DFT results

With DFT-r2SCAN, we obtain for GeNbSc (P-62m, hexagonal) an E_form of -0.56 eV atom⁻¹. Calculations on Mn2S4Sn (Cmmm, orthorhombic) (transition: Néel) with r2SCAN+rVV10 fit to orders yield a Weiss constant from a fit to ordered spin states of -481 K, a spin-wave bandwidth from exchange constants fitted to magnetic orderings of 41 meV and a spin-wave velocity v_sw from exchange constants fitted to different magnetic orders of 17.8 km/s. Calculations on Ga2GeN4Zn (I-42m, tetragonal) with r2SCANh yield a volume of 11.3 Å³/atom. With a study of an altermagnet's splitting in HSE06 (with r2SCAN's k-mesh correction), we obtain for TcClF3 (P-4n2) (remark: from a coarse k-mesh) a mean AM spin splitting at the HSE06 level of 0.064 eV. Calculations on F6KNaSi (P4_2/mmc, tetragonal) with DFT-PBE yield an E_form of -3.09 eV atom⁻¹. With r2SCAN+U, we obtain for Co2O4V (I4_1/amd, tetragonal) an E_form of -1.75 eV atom⁻¹. Calculations on MoN (R-3m) with DFT-r2SCAN yield a volume of 10.0 Å³/atom. In the lab, MoN (P63mc) shows a volume of 10.01 Å³/atom (diffraction). Calculations on TiOSe (Pmmn) with DFT-HSE06 yield a calculated band gap of 1.52 eV.